Computed values

## As2BiSb (R3m, rhombohedral), uniaxial [1-100] strain of -1%
r2SCAN+D3(BJ) results
cell volume per atom: 27.9 A^3/atom

## C2CoSc (Amm2, orthorhombic)
MACE-MPA-0 (machine-learned potential) results
cell volume per atom: 10.5 A^3/atom

## Sr2LuWO6 (C2/m)
DFT-r2SCAN results
cell volume per atom: 13.6 A^3/atom

## β-PbO2 (P42/mnm)
DFT-HSE06 results
cell volume per atom: 13.8 A^3/atom
experiment: volume = 13.88 Å³/atom (diffraction)

## CSi3 (C2/m, monoclinic), under biaxial strain of +1.5% in the (001) plane
PET-OMat-S (machine-learned potential) results
cell volume per atom: 15.4 A^3/atom

## Cu2LaO4Y (P-6m2, hexagonal), 2/2 SL
DFT-PBEsol results
cell volume per atom: 16.4 A^3/atom

## Cu2As (Immm)
DFT-PBEsol results
cell volume per atom: 14.2 A^3/atom
experiment: Cu2As (P4/nmm): volume = 14.21 Å³/atom (diffraction)

## HfMoN3Zr (P63mc, hexagonal)
DFT (LDA) results
cell volume per atom: 10.7 A^3/atom

## Al3In3SbAs5 (Cm)
BEEF-vdW results
cell volume per atom: 28.5 A^3/atom

## Y3Zr2TiN6 (C2/m)
DFT-PBEsol results
cell volume per atom: 12.4 A^3/atom

## RuRhCdSn (F-43m)
DFT-r2SCAN results
cell volume per atom: 16.2 A^3/atom

## cubic Laves phase Cr2Nb
r2SCAN+rVV10 results
cell volume per atom: 13.7 A^3/atom
experiment: volume = 14.13 Å³/atom (diffraction)

## moissanite-6H (CSi), under biaxial strain of +3% in the (11-20) plane
GFN1-xTB (tight binding) results
cell volume per atom: 11.8 A^3/atom
experiment: unstrained CSi (6-layer polytype, P63mc): volume = 10.36 Å³/atom (diffraction)

## Ir2Sc3Sn3 (P-62m, hexagonal)
GAM results
cell volume per atom: 20.0 A^3/atom

## Br3CsPb (R-3c, rhombohedral), under biaxial strain of -1.5% in the (0001) plane
MACE-MPA-0+D3(BJ) (machine-learned potential) results
cell volume per atom: 40.4 A^3/atom
experiment: unstrained Br3CsPb (Pnma): volume = 39.66 Å³/atom (293 K, diffraction)

## AgTe2Y (P-3m1, trigonal)
SCAN results
cell volume per atom: 28.4 A^3/atom